Task: estimate the harmonic phonons in HSE06 (as a correction to r2SCAN's, with PBEsol+U's Born charges) result for rhombohedral lanthanum ferrite.
Answer: HSE06 hybrid-functional frequency of the top Gamma-point mode excluding the LO shift 701 cm-1, minimum phonon frequency ω_min from the HSE06 hybrid functional (negative if imaginary, otherwise 0) -34 cm-1, lowest HSE06 optical phonon frequency at Γ (negative if imaginary) -34 cm-1, wavenumber of the softest cell-doubling phonon with the HSE06 hybrid functional (negative when imaginary) 49 cm-1 and highest HSE06 phonon frequency 701 cm-1
In experiments on LaFeO3 (Pnma), the highest zone-centre phonon is 641.9 cm⁻¹ (powder, 80 K, Raman).